When orthorhombic InB5As6 (#38) is calculated with rev-vdW-DF2, the atomic volume is 19.8 Å³/atom.
When rhombohedral Ag2TaNbO6 (#148) (+2% axial strain in the [0001] direction) is calculated with PET-MAD-S 1.6 (machine-learned potential), the atomic volume is 12.1 Å³/atom.
We ran PBEsol on cubic perovskite SrFeO3 (#221) (collinear AFM, moments changing sign from one (001) plane to the next) and found that its atomic volume is 11.0 Å³/atom.
When tetragonal GdBi2O4I (#123) (P = 6 GPa) is calculated with PBEsol, the atomic volume is 16.9 Å³/atom. In experiments on GdBi2O4I (P4/mmm) at ambient pressure, the volume is 18.45 Å³/atom (diffraction).
When trigonal Co3Pd (#164) is calculated with EAM (force field), the atomic volume is 12.2 Å³/atom.
We ran PBE on tetragonal LuTaO4 (#115) (remark: doubtful) and found that its atomic volume is 11.4 Å³/atom. When LuTaO4 (P2/c) is measured, the volume is 11.92 Å³/atom (diffraction).
When cubic Mg4ZrSnO8 (#216) is calculated with MACE-MPA-0 (machine-learned potential), the atomic volume is 11.8 Å³/atom.
When tetragonal NaLiZnS2 (#119) is calculated with PBEsol, the atomic volume is 18.3 Å³/atom.
We ran LDA on orthorhombic ordered Hf0.5Zr0.5O2 (#65) and found that its atomic volume is 12.3 Å³/atom.
We ran LDA on orthorhombic Ta2O5 (#59) and found that its atomic volume is 13.6 Å³/atom. As measured, Ta2O5 (Pmmm) has a volume of 12.73 Å³/atom (diffraction).
When rhombohedral Mg3IrFeO6 (#167) is calculated with PBE+U, the atomic volume is 10.7 Å³/atom.
When trigonal BaSrCaMgSi2O8 (#156) (+1.5% axial strain in the [0001] direction) is calculated with rigid-ion Morse (force field), the atomic volume is 13.3 Å³/atom.
When orthorhombic MgZn2S3 (#44) is calculated with SevenNet-l3i5 (machine-learned potential), the atomic volume is 21.2 Å³/atom.
We ran MACE-MPA-0 (machine-learned potential) on rhombohedral La2CoNiSe6 (#148) and found that its atomic volume is 21.6 Å³/atom.
When tetragonal Sn2Pb3Se4Te (#107) is calculated with LDA, the atomic volume is 28.0 Å³/atom.
When AgBiNF (P3m1) is calculated with PBE+D3(BJ), the atomic volume is 18.3 Å³/atom.
We ran rigid-ion Morse (force field) on cubic SrTiO3 (Pm-3m) (-0.5% biaxial strain in the (001) plane) and found that its atomic volume is 12.0 Å³/atom. Experimentally, unstrained SrTiO3 (Pm-3m) has a volume of 11.91 Å³/atom (diffraction).
We ran PBEsol on Co3Fe (Pm-3m) and found that its atomic volume is 10.6 Å³/atom.
When LaPt3Ga2 (P6/mmm) (+1% biaxial strain in the (0001) plane) is calculated with MACE-MPA-0 (machine-learned potential), the atomic volume is 18.8 Å³/atom.
When AgAuSn8 (C222) is calculated with PBE, the atomic volume is 26.9 Å³/atom.
We ran PBE+D3(BJ) on tetragonal Sn2ZnO3 (#129) (P = 0.5 GPa) and found that its atomic volume is 16.9 Å³/atom.
When chalcopyrite CuInSe2 (I-42d) (-1% uniaxial strain along [001]) is calculated with PBEsol, the atomic volume is 24.1 Å³/atom. When unstrained CuInSe2 (I-42d) is measured, the volume is 24.26 Å³/atom (diffraction).
When orthorhombic W2MoO9 (#65) (biaxially strained by +3.6% in the (001) plane) is calculated with PBE, the atomic volume is 16.2 Å³/atom.
When tetragonal RbCuMnN2 (#115) (P = 6 GPa) is calculated with PET-OMat-S (machine-learned potential), the atomic volume is 15.2 Å³/atom.
When monoclinic ordered Ge1.5Si1.5N4 (#6) (+2% axial strain in the [001] direction) is calculated with MACE-MPA-0 (machine-learned potential), the atomic volume is 11.7 Å³/atom.
We ran SevenNet-l3i5 (machine-learned potential) on orthorhombic ordered Ge0.8Si0.2 (#74) (biaxially strained by -3% in the (010) plane) and found that its atomic volume is 22.2 Å³/atom.
We ran SevenNet-0+D3(BJ) (machine-learned potential) on orthorhombic ordered Sn0.5Si0.5O2 (#22) and found that its atomic volume is 17.3 Å³/atom.
We ran MACE-MPA-0 (machine-learned potential) on Mn6InGaN2 (P4/mmm) and found that its atomic volume is 11.7 Å³/atom.
We ran PBEsol on HfZr2N3 (P-3m1) and found that its atomic volume is 11.7 Å³/atom.
When Cu2NiSn (F-43m) is calculated with PBE, the atomic volume is 14.0 Å³/atom. As measured, Cu2NiSn (Fm-3m) has a volume of 13.26 Å³/atom (diffraction).
When hexagonal AuAg3In2 (#187) is calculated with PBEsol, the atomic volume is 18.5 Å³/atom.
We ran SCAN on orthorhombic TaVO5 (#31) and found that its atomic volume is 12.9 Å³/atom. In the lab, TaVO5 (Pnma) shows a volume of 16.19 Å³/atom (diffraction).